zinc-blende BP (F-43m), -1.2% (001) biaxial strain
functional: GFN1-xTB (tight binding)
electron effective mass m*: 0.52 m₀
measured: unstrained BP (zincblende, F-43m): electron mass 0.67 m_e (300 K)

Si<sub>2</sub>As<sub>2</sub>O (Cmc2<sub>1</sub>)
functional: PET-MAD-S 1.6 (machine-learned potential)
B<sub>0</sub>: 34 GPa

Ta<sub>2</sub>NbN<sub>3</sub> (R32), +3.6% (0001) biaxial strain
functional: DFT (PBEsol)
wavenumber of the lowest-lying optical phonon at the Brillouin zone centre (negative if imaginary): 189.6 cm⁻¹

2H-AlP
functional: GFN1-xTB (tight binding)
volume: 21.5 A^3/atom

Na<sub>8</sub>S<sub>3</sub>O (Pm-3m)
functional: DFT (PBEsol)
B<sub>0</sub>: 32 GPa

cubic AlAs
functional: PBEsol+D3(BJ)+SOC
calculated band gap: 1.23 eV
measured: band gap 2.2 eV (0 K)

hexagonal diamond Si (P63/mmc), -1.5% biaxial strain in the (10-10) plane
functional: r2SCAN meta-GGA
volume: 19.7 A^3/atom
measured: unstrained Si (Fd-3m): volume 20.02 Å³/atom (diffraction)

BaGaGeH (P3m1)
functional: DFT (PBEsol)
C<sub>33</sub>: 62.61 GPa
C<sub>44</sub>: 43.63 GPa
isotropic Poisson ratio (VRH): 0.187
polycrystalline longitudinal sound velocity: 4.212 km s⁻¹
polycrystalline transverse sound velocity: 2.614 km s⁻¹
elastic-constant Debye temperature T<sub>D</sub>: 313.9 K

3C-SiC (F-43m), at 3 GPa
functional: DFT (PBEsol)
remark: without LO-TO splitting
highest phonon wavenumber at q = 0 (without LO–TO splitting): 798 cm⁻¹
measured: SiC (3C (zinc blende), F-43m) at ambient pressure: highest zone-centre phonon 797.5 cm⁻¹ (292 K, FTIR reflectance)

c-BN, under uniaxial strain of +1.5% in the [110] direction
functional: DFT (PBEsol)
wavenumber of the lowest-lying optical phonon at the Brillouin zone centre (negative if imaginary): 1008 cm⁻¹
κ<sub>l</sub>,avg (300 K): 800.7 W/m-K
average lattice thermal conductivity of the isotopically pure crystal at 300 K: 1681 W/m-K
measured: unstrained BN (zincblende, F-43m): thermal conductivity 7.6 W/(cm K) (298 K)

antifluorite Na2S (Fm-3m), +1.5% biaxial strain in the (110) plane
functional: DFT (PBEsol)
B<sub>0</sub>: 27 GPa
measured: unstrained Na2S (antifluorite, Fm-3m): bulk modulus 49.4 GPa

MgZnO2 (P3m1), -0.75% biaxial strain in the (0001) plane
functional: DFT (PBEsol)
ε<sub>⊥</sub> (normal to the (0001) plane): 0.855 %

CuCd (P4/mmm)
functional: r2SCAN meta-GGA
density of electronic states g(E) within roughly 0.2 eV on either side of the Fermi level: 0.248 states/eV per atom
⟨v<sub>F</sub>⟩: 14.37 10⁵ m/s

rock-salt SrO (Fm-3m), +1% (111) biaxial strain
functional: DFT (PBEsol)
lattice constant a: 5.157 Å
density: 5.020 g cm⁻³
mean nearest-neighbour (NN) spacing: 2.578 Å
min. O–1NN distance: 2.578 Å
maximum first-shell O–neighbour separation r<sub>max</sub>: 2.578 Å
ε<sub>⊥</sub> (normal to the (111) plane): -0.682 %
measured: unstrained SrO (rock salt, Fm-3m): density 4.99 g/cm³ (300 K, X-ray density); unstrained SrO (rock-salt, Fm-3m): a = 5.134 Å

KTaO<sub>3</sub> (Pm-3m), under uniaxial strain of -1.5% in the [001] direction
functional: DFT (PBEsol)
total energy per atom referenced to zero strain: 4.250 meV/atom
uniaxial tensile stress (negative in compression): -7.009 GPa

InGaN2 (R-3m), -3% biaxial strain in the (0001) plane
functional: PBEsol on HSE06 bands with spin–orbit coupling
orientation-averaged electron mobility at 300 K: 740.2 cm²/Vs
300 K electron mobility averaged within the strain plane: 717.2 cm²/Vs
electron mobility μ<sub>e</sub> normal to the strain plane at 300 K: 786.1 cm²/Vs
μ<sub>h</sub> (300 K, directional average): 81.36 cm²/Vs
hole mobility at 300 K averaged over directions in the strained plane: 105.4 cm²/Vs

rock-salt ScAs (Fm-3m)
functional: DFT (PBE)
remark: without LO-TO splitting
highest phonon wavenumber at q = 0 (without LO–TO splitting): 233 cm⁻¹

SrIr<sub>2</sub> (Fd-3m), +3% biaxial strain in (001), no Poisson relaxation
functional: PET-MAD-S 1.6 (machine-learned potential)
total energy per atom referenced to zero strain: 30.95 meV/atom
direction-averaged in-plane stress σ<sub>ip</sub> (positive for tension): 8.482 GPa

GaBNP (P3m1), +3% (0001) biaxial strain
functional: DFT (PBEsol)
remark: doubtful: the gap is so narrow that the bands may be inverted
electron effective mass m*: 0.23 m₀

MgCN<sub>2</sub> (R-3m)
functional: DFT-LDA
calculated direct band gap: 4.501 eV

NaN<sub>3</sub> (C2/m)
functional: r2SCAN meta-GGA
shortest interatomic distance involving Na: 2.437 Å

CsCl-type SrCd
functional: DFT (PBE)
density of electronic states g(E) within roughly 0.2 eV on either side of the Fermi level: 0.750 states/eV per atom
⟨v<sub>F</sub>⟩: 5.533 10⁵ m/s
Hill shear modulus: 15.91 GPa
E<sub>VRH</sub>: 39.32 GPa
C<sub>11</sub>: 39.99 GPa
C<sub>12</sub>: 17.25 GPa

LaYO<sub>3</sub> (P-6m2)
functional: r2SCAN meta-GGA
remark: doubtful: it includes the strain energy of another functional's geometry
formation energy: -3.51 eV/atom

wurtzite CdSe, -3% biaxial strain in (0001), no Poisson relaxation
functional: DFT (PBEsol)
mean nearest-neighbour (NN) spacing: 2.584 Å
min. Cd–1NN distance: 2.584 Å
maximum first-shell Cd–neighbour separation r<sub>max</sub>: 2.588 Å